First-principles data

compound  symmetry  theory  V/N [Å^3/atom]  lab value
tetragonal Yb2InGe2  P4/mbm  DFT-r2SCAN  22.6  volume = 22.30 Å³/atom (120 K, diffraction)
orthorhombic RbV2O4(IO3)3  Ima2  DFT-r2SCAN  15.3  -
Ti2PtAl  F-43m  DFT-r2SCAN  15.6  -
hexagonal Y2CuAuSi2  P-6m2  DFT-r2SCAN  19.8  -
Li6CrI8  I4/mmm  r2SCAN+U+rVV10  28.0  -
cubic MgHfPd2  Fm-3m  DFT-r2SCAN  17.0  -
orthorhombic Sr2Au2Bi  Cmmm  r2SCAN+rVV10  27.9  -
NbMn2B4  Immm  DFT-r2SCAN  8.9  -